{"formula": "Ca8Rh", "sg": "Fm-3m", "xc": "HSE", "bulk modulus [GPa]": 18}
{"formula": "LaLu5IrSe2", "sg": "#38", "xc": "HSE", "remark": "doubtful: it includes the strain energy of another functional's geometry", "formation energy [eV/atom]": -0.9}
{"formula": "Ti3PtO", "sg": "#221", "xc": "GGA-PBEsol", "lowest optical phonon at the zone centre (negative if imaginary) [cm⁻¹]": 115.9}
{"formula": "ordered AlP0.6As0.4", "sg": "#5", "xc": "MACE-MPA-0+D3(BJ) (machine-learned potential)", "bulk modulus [GPa]": 98}
{"formula": "ordered NaZnAs0.5P0.5", "sg": "#115", "xc": "PET-OMAD-S (machine-learned potential)", "bulk modulus [GPa]": 54}
{"formula": "Li3AgSc8Ni4", "sg": "#139", "xc": "r²SCAN", "density of states within about 0.4 eV of the Fermi level [states/eV per atom]": 0.747}
{"formula": "InCuAl2O4", "sg": "#187", "case": "-1.5% uniaxial strain along [11-20]", "xc": "GGA-PBEsol", "energy relative to the unstrained cell [meV/atom]": 2.310, "uniaxial stress, positive in tension [GPa]": -4.378}
{"formula": "CdAlInS2Te2", "sg": "#5", "xc": "r²SCAN", "calculated smallest direct gap [eV]": 1.591}
{"formula": "Au2CuPbTe4", "sg": "#121", "xc": "HSE", "elastic constant C33 [GPa]": 63.22, "elastic constant C44 [GPa]": 22.93, "Poisson's ratio (Hill average)": 0.364, "longitudinal speed of sound in a polycrystal [km/s]": 3.008, "transverse speed of sound in a polycrystal [km/s]": 1.391, "elastic Debye temperature [K]": 148.4}
{"formula": "PtNi3Ge2", "sg": "P-6m2", "xc": "PET-OMat-S (machine-learned potential)", "lowest optical phonon at the zone centre (negative if imaginary) [cm⁻¹]": -45.80}
{"formula": "ordered CdSe0.25Te0.25S0.5", "sg": "#38", "xc": "DFT-LDA", "calculated band gap [eV]": 0.2}
{"formula": "V2FeNi3", "sg": "#123", "xc": "HSE", "density of states within about 0.2 eV of the Fermi level [states/eV per atom]": 0.450, "spin polarisation near the Fermi level [%]": -20.38, "largest spin moment on one atom [μB]": 3.211}
{"formula": "Ag3NbSe3Te", "sg": "#160", "xc": "HSE", "formation energy [eV/atom]": -0.5}
{"formula": "ordered Mg0.4Hg0.4Zn0.2Te", "sg": "#160", "case": "R3m order with 12% unlike pairs", "xc": "r2SCANh", "calculated band gap [eV]": 1.0}
{"formula": "Ca3MgTe4O16", "sg": "C2", "xc": "r²SCAN", "hole mass (harmonic mean over directions) [m_e]": 2.790}
{"formula": "Mg6MnO8", "sg": "Fm-3m", "case": "-1% uniaxial strain along [001]", "xc": "PBE0-1/3", "largest spin moment on one atom [μB]": 3.039}
{"formula": "La5Y3Sb8", "sg": "#166", "xc": "PET-OMAD-S+D3(BJ) (machine-learned potential)", "volume [Å³/atom]": 31}
{"formula": "Ba2Ag4InSi3", "sg": "#115", "xc": "r²SCAN", "density [g/cm³]": 6.522, "mean distance to the nearest neighbour [Å]": 2.822, "lattice constant a [Å]": 4.573, "lattice constant c [Å]": 11.02, "mean distance from the Si site to its first shell of neighbours [Å]": 2.677}
{"formula": "C4H6N4O3S2", "sg": "#2", "xc": "PET-MAD-S 1.6+D3(BJ) (machine-learned potential)", "volume [Å³/atom]": 11, "observed": "volume = 10.81 Å³/atom (100 K, diffraction)"}
{"formula": "PbAs", "sg": "C2/m", "case": "-3% uniaxial strain along [001]", "xc": "revTPSS", "density of states within about 0.4 eV of the Fermi level [states/eV per atom]": 0.226}
{"formula": "aluminum monoselenide", "case": "two-dimensional crystal, +2% biaxial strain in its plane", "xc": "WC", "calculated band gap [eV]": 1.8}
{"formula": "MgPb2Sn2Te5", "sg": "#160", "xc": "revTPSS", "remark": "doubtful: it includes the strain energy of another functional's geometry", "formation energy [eV/atom]": -0.5}
{"formula": "double perovskite NaBa2O6I", "xc": "SevenNet-l3i5 (machine-learned potential)", "shear modulus (Hill average) [GPa]": 44.06, "Young's modulus (Hill average) [GPa]": 111.1, "elastic constant C11 [GPa]": 136.2, "elastic constant C12 [GPa]": 47.78, "elastic constant C44 [GPa]": 43.94, "Poisson's ratio (Hill average)": 0.260}
{"formula": "C2N2Te", "sg": "#64", "case": "at 4.5 GPa", "xc": "r2SCAN+D3(BJ)", "hole mass (harmonic mean over directions) [m_e]": 0.932}